{"formula": "rhombohedral PbNi3SnS2", "sg": "R-3m, No. 166", "case": "biaxially strained by +1.2% in the (0001) plane", "xc": "RPBE", "cell volume per atom [A^3/atom]": 19}
{"formula": "monoclinic TiTa2NbC4", "sg": "P2/m, No. 10", "xc": "PBE", "D(E) averaged from about 0.2 eV below to about 0.2 eV above E_F [states/eV per atom]": 0.326}
{"formula": "ZrSeTe", "case": "isolated sheet", "xc": "HSE06", "CBM depth below vacuum [eV]": 5.2}
{"formula": "rhombohedral Zn5S4Se", "sg": "R3m, No. 160", "xc": "LDA", "m_h* (harmonic average over directions) [m_e]": 0.391}
{"formula": "monoclinic HfO2", "xc": "SevenNet-0 (machine-learned potential)", "bulk modulus B [GPa]": 169, "lab value": "bulk modulus = 195 GPa (X-ray diffraction under pressure)"}
{"formula": "Pb2ZnSe2Te", "sg": "Immm", "xc": "r2SCAN", "D(E) averaged from about 0.2 eV below to about 0.2 eV above E_F [states/eV per atom]": 0.057}
{"formula": "cubic KTaO3", "xc": "GW (G0W0@PBE)", "calculated band-gap energy [eV]": 3.2, "lab value": "band gap = 3.6 eV (perovskite)"}
{"formula": "AlBNP", "sg": "P3m1", "case": "-1% biaxial strain in the (0001) plane", "xc": "PBE", "E_strain [meV atom⁻¹]": 3.241, "mean in-plane stress σ_∥ (positive = tensile) [GPa]": -4.427}
{"formula": "tetragonal KBa4Bi3O", "sg": "I4/mcm, No. 140", "xc": "HSEsol", "calculated band-gap energy [eV]": 1.2}
{"formula": "niccolite (NiAs)", "case": "P = 5 GPa", "xc": "LDA", "cell volume per atom [A^3/atom]": 13, "lab value": "NiAs (P63/mmc) at ambient pressure: volume = 14.07 Å³/atom (diffraction)"}
{"formula": "Hf2S3Se", "case": "isolated sheet", "xc": "r2SCAN", "remark": "without LO-TO splitting", "maximum zone-center phonon frequency (no LO-TO splitting) [cm^-1]": 324}
{"formula": "tetragonal CuZn2ScSe4", "sg": "I-42m, No. 121", "case": "biaxially strained by -3% in the (001) plane, cell otherwise fixed", "xc": "optB86b-vdW", "E_strain [meV atom⁻¹]": 17.92, "mean in-plane stress σ_∥ (positive = tensile) [GPa]": -4.246}
{"formula": "InScO3", "sg": "C2/m", "case": "at 2.5 GPa", "xc": "PBEsol", "lowest ω_opt(Γ) (< 0 if imaginary) [cm^-1]": 56.37, "average electronic part of the relative permittivity": 4.600, "isotropically averaged refractive index n(λ → ∞)": 2.145}
{"formula": "tetragonal InAlPSb", "sg": "P-4m2, No. 115", "case": "uniaxial strain ε = -3% along [100]", "xc": "SevenNet-l3i5 (machine-learned potential)", "lowest ω_opt(Γ) (< 0 if imaginary) [cm^-1]": 50.58}
{"formula": "LaHf2Zr", "sg": "Pmm2", "xc": "PET-OMat-S (machine-learned potential)", "cell volume per atom [A^3/atom]": 25}
{"formula": "rhombohedral SnGeSe2", "sg": "R-3m, No. 166", "case": "uniaxial strain ε = +3.6% along [11-20]", "xc": "r2SCAN", "E_strain [meV atom⁻¹]": 7.315, "σ_uniaxial (tensile > 0) [GPa]": 2.639}
{"formula": "monoclinic Sc4GaN5", "sg": "C2/m, No. 12", "case": "biaxially strained by +2% in the (100) plane", "xc": "PBE", "longest Ga bond length in the first coordination shell [Å]": 2.256, "ε_⊥ (normal to the (100) plane) [%]": -1.150}
{"formula": "hexagonal WMoTe4", "sg": "P-6m2, No. 187", "xc": "rVV10", "remark": "without LO-TO splitting", "maximum zone-center phonon frequency (no LO-TO splitting) [cm^-1]": 270}
{"formula": "rhombohedral Co2PdNi4", "sg": "R-3m, No. 166", "case": "biaxially strained by +2.4% in the (0001) plane", "xc": "PET-OMat-S (machine-learned potential)", "cell volume per atom [A^3/atom]": 12}
{"formula": "orthorhombic Lu2RhCoC2", "sg": "Pmmm, No. 47", "case": "biaxially strained by +0.75% in the (100) plane", "xc": "PBEsol", "cell volume per atom [A^3/atom]": 15}
{"formula": "NiCu7", "sg": "Fm-3m", "case": "+2% biaxial strain in the (001) plane", "xc": "PBEsol", "cell volume per atom [A^3/atom]": 11}
{"formula": "Ga3Al2As3Bi2", "sg": "R3m", "xc": "PBEsol", "density [g cm⁻³]": 5.724, "mean distance to the closest neighbouring atom [Å]": 2.515, "a-axis length [Å]": 4.196, "unit-cell parameter c [Å]": 51.70, "mean bond length between the As site and its 4 nearest neighbours [Å]": 2.514}
{"formula": "Ni6MoSi6", "sg": "P6/mmm", "case": "+1.2% biaxial strain in the (0001) plane", "xc": "LDA", "remark": "doubtful", "D(E) averaged from about 0.4 eV below to about 0.4 eV above E_F [states/eV per atom]": 0.427}
{"formula": "tetragonal Ba2FeTaO6", "sg": "P4/mmm, No. 123", "xc": "PBE", "remark": "not the ground state", "density [g cm⁻³]": 7.340, "mean distance to the closest neighbouring atom [Å]": 2.158, "a-axis length [Å]": 4.024, "unit-cell parameter c [Å]": 8.489, "mean bond length between the Fe site and its 6 nearest neighbours [Å]": 2.095}
{"formula": "simple cubic Bi", "sg": "Pm-3m", "xc": "AM05+SOC", "D(E) averaged from about 0.2 eV below to about 0.2 eV above E_F [states/eV per atom]": 0.552}
{"formula": "tetragonal LaBiAl2O6", "sg": "I-42m, No. 121", "xc": "SevenNet-0+D3(BJ) (machine-learned potential)", "remark": "without LO-TO splitting", "maximum zone-center phonon frequency (no LO-TO splitting) [cm^-1]": 744}
{"formula": "monoclinic V6AgO15", "sg": "Cm, No. 8", "xc": "PBE+U", "formation energy from the elements [eV per atom]": -2.2}
{"formula": "trigonal HfZr2N3", "sg": "P-3m1, No. 164", "xc": "r2SCAN", "a-axis length [Å]": 3.221, "unit-cell parameter c [Å]": 7.931, "density [g cm⁻³]": 9.388, "mean distance to the closest neighbouring atom [Å]": 2.262}
{"formula": "orthorhombic TiMoSi4", "sg": "Amm2, No. 38", "case": "uniaxial strain ε = -0.8% along [100]", "xc": "PBEsol", "cell volume per atom [A^3/atom]": 14}
{"formula": "WSSe", "case": "sheet", "xc": "PBEsol", "remark": "doubtful", "work function Φ [eV]": 4.9}
{"formula": "tetragonal CsKGe2Cl6", "sg": "P4/mmm, No. 123", "xc": "MACE-MPA-0 (machine-learned potential)", "remark": "without LO-TO splitting", "maximum zone-center phonon frequency (no LO-TO splitting) [cm^-1]": 268}
{"formula": "cubic RbGeI3", "sg": "Pm-3m, No. 221", "xc": "PBE+SOC", "Poisson's ratio (Hill)": 0.267, "speed of sound (longitudinal, polycrystalline) [km/s]": 2.723, "v_t (polycrystal) [km/s]": 1.535, "elastic Debye temperature θ_D [K]": 145.1}